compound & symmetry & case & functional & remark & result & measured \\
\hline
Ta2ReS2Se4 & P3m1 & - & DFT (r2SCAN) & - & D(E) averaged from about 0.2 eV below to about 0.2 eV above EF 0.678 states/eV per atom & - \\
C6N6O3 & P21 & +2.25% biaxial strain in the (001) plane & HSE06+D3(BJ) & doubtful & hole effective mass (harmonic mean over directions) 4.543 mₑ & - \\
tantalum tungsten molybdenum selenide TaWMo2Se8 & P-6m2 & biaxial ε∥ = -3%, (0001) plane & r²SCAN+rVV10 & - & out-of-plane strain ε⊥ for the (0001) orientation 1.285 % & - \\
Hg5ZnSe5Te & P3 & fixed Cd5ZnSe5Te cell & DFT (r2SCAN) & - & mean NN distance 2.590 Å; mean distance d_avg of the 4 nearest atoms from the Hg site 2.696 Å & - \\
La4N2O3 & C2/m & - & hybrid DFT (HSE06) & - & calculated VBM–CBM gap 2.71 eV & - \\
Ca4Al4P4CN3 & I4mm & - & r²SCAN-L & - & D(E) averaged from about 0.4 eV below to about 0.4 eV above EF 0.297 states/eV per atom & - \\
Zn7HgSe7Te & P3m1 & uniaxial strain ∥ [0001]: +2% & hybrid DFT (HSE06) & - & V/N 24.9 Å^3/atom & - \\
Sr2ZrAu3Sb4 & P-4m2 & on the lattice of Sr2ZrPd3Sb4 & DFT (r2SCAN) & - & D(E) averaged from about 0.2 eV below to about 0.2 eV above EF 0.458 states/eV per atom; shear modulus (VRH average) 15.43 GPa; Hill-averaged Young's modulus 43.94 GPa; c11 102.4 GPa; c12 86.90 GPa; c13 92.04 GPa & - \\
NaTbO2 & I41/amd & - & DFT (LDA) & - & maximum site-projected spin moment 5.883 μB & - \\
intermetallic Mn2Fe2Co3 & R3m & - & DFT (PBEsol) & - & heat of formation 0.05 eV/atom & - \\
alpha-NaHg & - & - & PET-OMAD-S (machine-learned potential) & - & V/N 24.6 Å^3/atom & volume 25.26 Å³/atom (diffraction) \\
In5N2As2Sb & Cm & - & PET-MAD-S 1.6 (machine-learned potential) & without LO-TO splitting & ω_max(Γ) 497 1/cm & - \\